First-principles data

Al2Cd, (100) thin film, t_film ≈ 7 Å, surface ∥ parent {110}_cubic, outermost Cd → Li; PBEsol; average nearest-neighbour interatomic distance: 2.807 Å; height difference Δz between the highest and lowest atoms: 5.959 Å; distance from a substituted site to the nearest host atom in the film: 2.958 Å
Li3FeF6 [P-31m], neutral F vacancy, 30-atom cell; LDA; total spin moment per cell: 14 μ_B; max. atomic spin moment m_s: 3.997 μ_B
CdCl2-type NiI2 [No. 166], two-dimensional crystal, 4-layer; LDA (remark: not the ground state); magnetic moment: 0.6 Bohr magnetons per atom
PtTeS, sheet; rSCAN; calculated band-gap energy: 0.7 eV
PtCrTe2 [No. 164]; PBE; density of states N(E) averaged over approximately E_F ± 0.2 eV: 0.636 states/eV per atom; average electron speed at the Fermi level: 4.867 10⁵ m/s; spin polarisation of the electronic states near the Fermi level: 5.84 %; max. atomic spin moment m_s: 2.861 μ_B
MoW3S8 [No. 25], neutral vacant sulfur site (site 4 of 4), supercell size: 24 atoms; PBE0; calculated maximum gap around the Fermi energy: 1.608 eV; calculated E_gap (HOMO-LUMO): 1.608 eV [measured: Mo0.25W0.75S2 (alloy, P63/mmc): band gap 2.27 eV (1 layer, 300 K, scanning tunnelling spectroscopy)]
zinc-blende CdTe [F-43m]; PBE; E_f: -0.5 eV/atom [measured: formation enthalpy -22.1 kcal/mol (zincblende)]
GeO2 [C2/m]; r²SCAN+D3(BJ); calculated band-gap energy: 2.0 eV [measured: GeO2 (rutile, P42/mnm): band gap 4.68 eV (10 K, optical absorption)]
M'-TaYO4 [No. 13], neutral yttrium-on-tantalum antisite, supercell size: 24 atoms; HSE06@PBE; calculated maximum gap around the Fermi energy: 4.081 eV; calculated E_gap (HOMO-LUMO): 1.749 eV; total spin moment per cell: 2 μ_B; max. atomic spin moment m_s: 0.325 μ_B [measured: TaYO4 (P2/c): optical gap 5.1 eV (at an unstated temperature, from absorption and luminescence, on a powder)]
Ge2SiC [R3m], (11-20) surface, 3.5 Å film; PBEsol; EA: 4.0 eV
WSe2, two-dimensional crystal; r²SCAN; EA: 3.7 eV
rock-salt MgS [Fm-3m], neutral O interstitial, 32-atom cell; PBEsol; calculated maximum gap around the Fermi energy: 2.658 eV; calculated E_gap (HOMO-LUMO): 2.658 eV
Ta [Im-3m], (111) surface, 7.6 Å film; PBEsol; surface energy γ: 3.0 J/m2 [measured: Ta (Im-3m): mean surface energy 2.5 J/m² (solid-vapor, at the melting point)]
SnC [P3m1]; PW91; density of states N(E) averaged over approximately E_F ± 0.4 eV: 0.111 states/eV per atom
Ba3TaTi2O9 [Cmmm], neutral Ti vacancy, 30-atom cell; PBEsol; average nearest-neighbor outward relaxation at the defect site: 0.177 Å; largest host-atom relaxation distance: 0.220 Å
Si4C3Ge [No. 38], arsenic replacing germanium, substituted fraction x = 1/4; PBEsol; a-axis lattice constant: 3.136 Å; cell parameter along the b axis: 6.672 Å; c-axis lattice parameter: 9.461 Å; average nearest-neighbor distance at the 4-coordinate dopant site: 2.266 Å; change in cell volume per atom: -1.140 %
InAlSc2N4 [No. 8], (0 1 0) surface plane, 6.3 Å thick film; r²SCAN+D3(BJ)-ATM (remark: doubtful: it includes the strain energy of another functional's geometry); surface energy γ: 2.5 J/m2
cuprite Cu2O, (1 1 1) surface plane, 9.8 Å thick film; revPBE; EA: 4.0 eV [measured: Cu2O (cuprite, Pn-3m): electron affinity 3.1 eV (300 K, approximate)]
WS2, Te substituting for S in a sheet, 1 in 24; HSE06; calculated maximum gap around the Fermi energy: 2.507 eV; calculated E_gap (HOMO-LUMO): 2.507 eV
Te [P3121], As substituting for Te, 1 in 27; r²SCAN+D3(BJ) (remark: doubtful: it includes the strain energy of another functional's geometry); substitution energy: 0.5 eV
W2MoGeSi5 [Cm], neutral Si vacancy (next to 1 Ge, 1 Mo, 4 Si and 4 W), 27-atom cell; r²SCAN; average nearest-neighbor outward relaxation at the defect site: 0.000 Å; largest host-atom relaxation distance: 0.118 Å
Al3PAs2 [Imm2]; HSE06@PBE; calculated maximum gap around the Fermi energy: 2.153 eV; calculated E_gap (HOMO-LUMO): 2.153 eV
Ti2ZrHfO8 [No. 38]; PBEsol (remark: doubtful); electron band mass: 1.01 mₑ
InAs, neutral fluorine in an interstitial position, supercell size: 32 atoms; PBE; largest host-atom relaxation distance: 0.181 Å